DFT results

At the r2SCAN level, AlSiP (space group R3m) shows a r2SCAN Boltzmann-transport lattice thermal conductivity κ_l along the best-conducting direction at 300 K of 90.11 W/(m K).

According to r2SCAN, ZrFeIr (space group Imma) has a mass per unit volume of 11.83 g/cm3, a ΔE vs. competing phases of 22 meV atom⁻¹, a cohesion energy of 6.45 eV/atom and a N(E_F) of 0.54 per eV per atom.

According to r2SCAN, Tc₄Al₁₁ (space group P-1) has a bulk modulus K of 150 GPa.

According to r2SCAN, MgFeCrO₄ (space group Imma) has a net magnetization of 0.29 μ_B/atom.

According to ensemble Monte Carlo (on r2SCAN's valleys corrected by HSE06, with an input set by hand), chalcopyrite BeSnAs₂ (space group I-42d) (bands: hse06, direction: fastest, kelvin: 300, field: 100, length: 50, mass: 0.06, height: 0.43) (remark: with an input chosen by hand, with couplings borrowed from higher states) has an average electron transit velocity for the first 50 nm traveled in a 100 kV/cm field of 4.54 10⁷ cm/s and an electron mobility parallel to the electric field (Monte Carlo) of 5400 cm²/(V s).

According to r2SCAN, Ti₃GeO₈ (space group Amm2) has a mass per unit volume of 4.69 g/cm3, a ΔE vs. competing phases of 32 meV atom⁻¹ and a cohesion energy of 6.31 eV/atom.

At the r2SCAN level, the (211) facet of VMo₄Si₃ (space group I4/mcm) shows a work function of 4.55 eV.

At the r2SCAN level, ordered MgSn₀.₅Ge₀.₅N₂ (space group I-42m) shows a r2SCAN Boltzmann-transport lattice thermal conductivity κ_l along the best-conducting direction at 300 K of 61.04 W/(m K).

According to r2SCAN+U, SrMnO₂I (space group Cmcm) has a bulk modulus K of 48 GPa.

At the r2SCANh, of the electrons alone, at long wavelengths level, In₂Ti₂O₇ (space group Fd-3m) shows a n_max − n_min of 0.000 and a RI of 2.360.

At the r2SCAN level, Hf₂Fe₃Al (space group R-3m) shows an atomic volume of 14.9 Å^3/atom.

At the r2SCAN+U level, CuGaO₃ (space group R-3) shows an atomic volume of 9.6 Å^3/atom.

At the PBE0 level, KZrSnF₇ (space group Pmna) shows an atomic volume of 15.8 Å^3/atom. When KZrSnF7 (Pmna) is measured, the volume is 15.50 Å³/atom (diffraction).

At the r2SCAN+rVV10 level, LiGeNbO₅ (space group Pnma) shows a net magnetization of 0.00 μ_B/atom.

According to Boltzmann transport at a constant relaxation time (r2SCAN's bands fitted to HSE06's, without spin-orbit coupling), Cd4ZnSe5 (space group R3m) (temperature: 600, bands: hse06, doping: 21) has a p-type PF_max (600 K, τ = 10 fs) of 28.0 μW/(cm K²), a peak thermoelectric power factor (PF) for holes along the most favourable axis at 600 K with a constant relaxation time of 10 fs of 31.5 μW/(cm K²) and a p-type PF_best/PF_worst at 600 K and the optimal doping for the best axis of 1.5.

At the r2SCAN level, SrSeO4 (space group P21/c) shows a r2SCAN Boltzmann-transport lattice thermal conductivity κ_l along the best-conducting direction at 300 K of 1.73 W/(m K).